Computed values

crystal  space group  case  method  remark  result  lab value
hexagonal manganese bismuth  P6₃/mmc  -  AM05  -  DOS near EF (about ±0.2 eV) 0.532 states/eV per atom; mean carrier speed at the Fermi energy 5.191 10⁵ m/s; electron spin polarization in an energy window around EF -0.09 %; largest single-site spin moment (m_max) 3.383 Bohr magnetons  ordered moment = 3.5 μB (single crystal, for Mn, 300 K, single-crystal neutron diffraction)
MoReTe4  P-6m2  at 4.5 GPa  LDA (VWN)  -  DOS near EF (about ±0.2 eV) 0.561 states/eV per atom; largest single-site spin moment (m_max) 0.000 Bohr magnetons  -
tetragonal W₄N₃  I4/mmm  at 8 GPa  GGA-PBEsol  -  DOS near EF (about ±0.2 eV) 0.715 states/eV per atom  -
PdCoGe2  Pmn21  -  GGA-PBEsol  -  DOS near EF (about ±0.2 eV) 0.387 states/eV per atom  -
orthorhombic MnFe₄Co₃  Cmm2  -  GGA-PBE  -  DOS near EF (about ±0.2 eV) 1.014 states/eV per atom; electron spin polarization in an energy window around EF -11.80 %; largest single-site spin moment (m_max) 2.589 Bohr magnetons  -
WC2  P6222  -  PW91  -  DOS near EF (about ±0.2 eV) 0.316 states/eV per atom  -
trigonal NbMoS₃Se  P3m1  at 6 GPa  r2SCAN meta-GGA  -  DOS near EF (about ±0.2 eV) 0.415 states/eV per atom  -
SnGeS2TeSe  -  sheet, +1% uniaxial strain in its plane, at right angles to a shortest lattice vector  PBE+rVV10L  doubtful  DOS near EF (about ±0.2 eV) 0.230 states/eV per atom  -